DFT results

Calculations on a (101)-oriented TlPd4As3 surface (Imm2) with r²SCAN yield a surface energy of 0.64 J/m2.
With r²SCAN, we obtain for beta-KSiH3 a mean energy to give off all its H2 of 0.57 eV per molecule and a mass that it can give off as H2 of 4.31 %.
Calculations on B2 IrY (Pm-3m) with r²SCAN yield a shear modulus of 46 GPa and a Young's modulus of 124 GPa.
With r2SCAN+U, we obtain for MnO2 (I4/m) a bulk modulus of 139 GPa. Measurements on MnO2 (phase not stated) find a bulk modulus of 340 GPa (polycrystal, adiabatic, Birch-Murnaghan fit, initial density 4.31 g/cm3, shock-wave Hugoniot).
Calculations on ZrP2Se6 (R3) with derived from DFT (r2SCAN) yield a band gap of the r2SCAN run from which G0W0 starts of 1.94 eV.
Calculations on Ti5Mn3Y3Ca5O24 (P1) with HSE yield a calculated least direct gap of 1.82 eV.
With r²SCAN, we obtain for a (111)-oriented CuMnTi2 surface (Fm-3m) (no spin) a surface energy of 2.33 J/m2.
Calculations on Cu3RhCa2 (R-3m) with r²SCAN yield a density of 6.15 g/cm³, an energy above competing phases of -23 meV/atom, a cohesive energy of 3.81 eV/atom and a states at Fermi level of 0.32 per eV per atom.
With r²SCAN, we obtain for CoFe6Si (R-3m) a calculated band gap of 0.00 eV.
With LDA, we obtain for MgGeP2 (I-42d) a density of 3.08 g/cm³ and an energy above competing phases of 33 meV/atom. As measured, MgGeP2 (sphalerite, F-43m) has a density of 2.92 g/cm³ (298 K, X-ray).
With r²SCAN, we obtain for InCd2CuS4 (I-42m) a volume of 23.2 Å³/atom.
Calculations on Sr2CN2Cl2 (C2/m) with r2SCAN+rVV10 yield a volume of 20.8 Å³/atom. Experiment gives it a volume of 20.98 Å³/atom (diffraction).
Calculations on the (0001) surface of Zr2NiAl3 (R-3m) (no spin) with GGA-PBEsol yield a surface energy of 2.08 J/m2.
With r2SCAN+rVV10, we obtain for cryolite (AlNa3F6) a shear modulus of 34 GPa and a Young's modulus of 87 GPa. Experiment gives it a shear modulus of 27 GPa (polycrystal, 99.5% dense, resonance frequency and static compression) and a Young's modulus of 68 GPa (polycrystal, 99.5% dense, resonance frequency and static compression).
Calculations on double perovskite OsCuBa2O6 with r²SCAN yield a formation energy of -1.95 eV/atom.
With r²SCAN, we obtain for GaZn2LiSe4 (I-42m) a magnetic moment of 0.00 μB/atom.
Calculations on WAl6Ge (P312) with r²SCAN yield a formation energy of -0.01 eV/atom.
With r2SCAN+U, we obtain for BaEr2CoO5 (Immm) (remark: 4f moments left out) a largest atomic moment of 2.44 μB, a magnetisation of 0.00 T and a lead of parallel spins over the best other order of -62 meV per magnetic atom.
Calculations on ZnHgSe2 (R3m) with r2SCAN+rVV10 yield a volume of 25.5 Å³/atom.
With r²SCAN, we obtain for wurtzite MgSe (P63mc) a magnetic moment of 0.00 μB/atom.
With G₀W₀@r2SCAN (with r2SCAN's spin-orbit coupling added), we obtain for SrH4P2O6 (P-1) a calculated least direct gap by G0W0 with spin-orbit coupling of 10.39 eV and a calculated excess of the least direct gap over the band gap by G0W0 with spin-orbit coupling of 0.04 eV.
Calculations on KAsO2 (Cc) with r²SCAN yield a formation energy of -1.65 eV/atom.
With derived from diffusion Monte Carlo on cohesion (with LDA's fixed nodes) and from the RPA on formation and cohesion (on r2SCAN's orbitals), we obtain for LiSi2N3 (Cmc21) a shortfall of the RPA's cohesive energy of 0.24 eV per atom.
With r²SCAN, we obtain for Ti2CrO5 (C2/c) a volume of 10.4 Å³/atom. Experimentally, it has a volume of 10.37 Å³/atom (diffraction).
With r²SCAN, we obtain for Ga4Ti2Y (I4/mmm) a magnetic moment of 0.00 μB/atom.
Calculations on the (100) surface of RbHCl2 (I4/mcm) with r²SCAN yield a surface energy of 0.15 J/m2.
With r²SCAN, we obtain for Ag2LiCl3 (P-3m1) a bulk modulus of 42 GPa.
With GGA-PBEsol, we obtain for BaN2 (C2/c) a bulk modulus of 58 GPa.
With r²SCAN, we obtain for Rh5AgZn6 (Immm) a magnetic moment of 0.00 μB/atom.
With derived from diffusion Monte Carlo on cohesion (with LDA's fixed nodes) and from the RPA on formation and cohesion (on r2SCAN's orbitals), we obtain for P4N4F8 (P21/c) a shortfall of the RPA's cohesive energy of 0.23 eV per atom.
With r²SCAN, we obtain for Ta3Bi2S6 (P63/mcm) a volume of 22.7 Å³/atom.
Calculations on As2TeSe2 (C2/m) with r²SCAN yield a volume of 27.6 Å³/atom.